| Crystal | Symmetry | System | Functional | Remark | Result | experiment |
|---|---|---|---|---|---|---|
| YLiTe2 | R-3m | - | PBEsol | - | wavenumber of the lowest-lying optical phonon at the Brillouin zone centre (negative if imaginary) 93.36 cm-1 | - |
| CdHgS2 | I-42d | +1% biaxial strain in the (100) plane | RS-DDH | - | calculated E_g 1.10 eV | - |
| RuTa3 | Immm | - | r2SCAN | - | atomic volume 16.8 Å³/atom | - |
| Ni2CoRu3 | Pmmm | - | optPBE-vdW | - | formation energy from the elements 0.16 eV atom⁻¹ | - |
| Cu2CdCl4 | P-42m | - | PBEsol | - | wavenumber of the lowest-lying optical phonon at the Brillouin zone centre (negative if imaginary) 41.76 cm-1 | - |
| H2Ba2SOI2 | Cm | - | r2SCAN+rVV10 | - | calculated lowest direct band-gap energy E_dir 3.919 eV | - |
| Al3TaTi2 | Pmmm | - | PBEsol+DMFT | - | maximum PM-phase persistent d-shell moment 0.228 Bohr magnetons; largest instantaneous d-shell magnetic moment 1.641 Bohr magnetons; quasiparticle mass enhancement 1.180 | - |
| Mg3BeTeS3 | Cm | - | PBEsol | - | bulk elastic modulus 55 GPa | - |
| SnPbGe7Si | Cm | - | HSE06 | - | atomic volume 25.2 Å³/atom | - |
| Al3In2Sb5 | Imm2 | - | r2SCAN | - | formation energy from the elements -0.25 eV atom⁻¹ | - |
| NaBaAs | P4/nmm | - | r2SCAN | - | conduction-band effective mass 0.35 m_0 | - |
| InGeSb2 | R-3m | on the lattice of InSnSb2 | HISS | - | DOS within ~0.2 eV of E_F 0.490 states/eV per atom; mean Fermi velocity ⟨v_F⟩ 9.856 10⁵ m/s | - |
| PtCoY2B | P4/mmm | - | MACE-MPA-0 (machine-learned potential) | - | atomic volume 18.6 Å³/atom | - |
| AgYGe | P6_3mc | - | RPA@r2SCAN | doubtful: it includes the strain energy of another functional's geometry | formation energy from the elements -0.68 eV atom⁻¹ | - |
| Ni2HfSi3 | P-4m2 | - | HISS | - | DOS within ~0.2 eV of E_F 0.209 states/eV per atom | - |
| InGaS3 | Cmc21 | -3% uniaxial strain along [100] | SG4 | - | calculated E_g 1.88 eV | unstrained InGaS3 (P61): band gap = 2.73 eV (imaging spectroscopic ellipsometry) |